Computed values

| crystal | space group | system | functional | result | experiment |
|---|---|---|---|---|---|
| tetragonal Ru2NiGe2 | I4mm, no. 107 | - | RPA@r²SCAN | formation energy -0.10 eV atom⁻¹ | - |
| trigonal SnCd3STe3 | P3m1, no. 156 | - | r²SCAN | mean atomic volume 34.0 A^3/atom | - |
| trigonal MoReS3Se | P3m1, no. 156 | - | rev-vdW-DF2 | unit-cell parameter a 3.237 Å; cell length c 12.25 Å; crystal density 6.833 g cm⁻³; mean nearest-neighbour distance 2.428 Å; minimum distance from Se to its nearest neighbors 2.537 Å; maximum first-shell bond length around selenium 2.537 Å | - |
| hexagonal Cs2AgAuS2 | P-6m2, no. 187 | - | GGA-PBEsol | C44 15.40 GPa; polycrystalline Poisson's ratio ν (Hill average) 0.340; polycrystalline P-wave velocity 3.053 km/s; S-wave velocity of the polycrystalline material 1.503 km/s; Debye characteristic temperature from elastic data 165.2 K | - |
| orthorhombic AlVO4 | Cmcm, no. 63 | - | r²SCAN | S-wave velocity of the polycrystalline material 4.541 km/s; Debye characteristic temperature from elastic data 679.1 K | - |
| orthorhombic Pb2GeS3 | Amm2, no. 38 | in the Pb2SnS3 lattice | r²SCAN | me* 0.25 mₑ | - |
| Hf2InC MAX phase | P6_3/mmc, no. 194 | - | HSE | near-Fermi-level density of states (DOS, window half-width ≈ 0.2 eV) 0.173 states/eV per atom | - |
| TaTiRu2 | Pmma | - | r²SCAN | mean atomic volume 15.4 A^3/atom | - |
| orthorhombic WMoRu5Ag | Amm2, no. 38 | +1.6% equibiaxial strain in (001) | PET-MAD-S 1.6 (machine-learned potential) | strain energy 9.425 meV atom⁻¹; average in-plane stress (tensile positive) 6.600 GPa | - |
| trigonal Ge3S4Te2 | P3m1, no. 156 | - | r²SCAN-L | near-Fermi-level density of states (DOS, window half-width ≈ 0.2 eV) 0.494 states/eV per atom | - |
| monoclinic Cs2KRbSe6 | Cm, no. 8 | - | GGA-PBEsol | lowest q = 0 optical phonon frequency ν_opt (minus sign if imaginary) 30.49 cm-1 | - |
| trigonal Zr2PtS6 | P-31m, no. 162 | +2% equibiaxial strain in (0001) | rev-vdW-DF2 | mean atomic volume 22.2 A^3/atom | - |
| Ti3TaCo4 | P4/mmm | - | SevenNet-l3i5 (machine-learned potential) | mean atomic volume 13.4 A^3/atom | - |
| trigonal BeSnZnSe3 | P3m1, no. 156 | - | HSE | calculated band gap 1.24 eV | - |
| BiTaS4 | P2/m | - | BEEF-vdW | formation energy -0.69 eV atom⁻¹ | - |
| orthorhombic BaPdP2 | Cmcm, no. 63 | - | WC | near-Fermi-level density of states (DOS, window half-width ≈ 0.2 eV) 0.354 states/eV per atom | - |
| YTaN2O | P4mm | - | LAK | calculated band gap 2.00 eV | YTaN2O (alloy, Pnma): band gap 2.1 eV (diffuse reflectance) |
| ilmenite-type CuVO3 | R-3 | - | DFT-LDA | calculated direct gap Eg,dir 0.720 eV | - |
| CoNb6 | I4/mmm | +0.75% uniaxial strain along [001] | r²SCAN | unit-cell parameter a 3.242 Å; cell length c 22.48 Å; crystal density 8.665 g cm⁻³; mean nearest-neighbour distance 2.772 Å; minimum distance from Co to its nearest neighbors 2.715 Å; maximum first-shell bond length around cobalt 2.715 Å | - |
| triclinic Ir4Pt6Ni2CuAu3 | P1, no. 1 | - | HISS | near-Fermi-level density of states (DOS, window half-width ≈ 0.4 eV) 0.621 states/eV per atom | - |
| tetragonal V12Cu3Ni | I4/mmm, no. 139 | - | r²SCAN+rVV10 | near-Fermi-level density of states (DOS, window half-width ≈ 0.4 eV) 1.021 states/eV per atom | - |
| rhombohedral Mg3Cd4Se7 | R3m, no. 160 | in the Mg3Zn4Se7 lattice | HSE12 | calculated direct gap Eg,dir 2.457 eV; harmonic mean of the directional hole effective masses 0.436 mₑ | - |
| triclinic In4TeSeS2 | P1, no. 1 | Cm ordered phase, 30% dissimilar pairs | HSE06+D3 | energy relative to the Cm ordering with 50% unlike pairs 9.250 meV atom⁻¹ | - |
| C10H4As2S2 | P21/c | - | HSE06+D3(BJ) | me* 2.42 mₑ | - |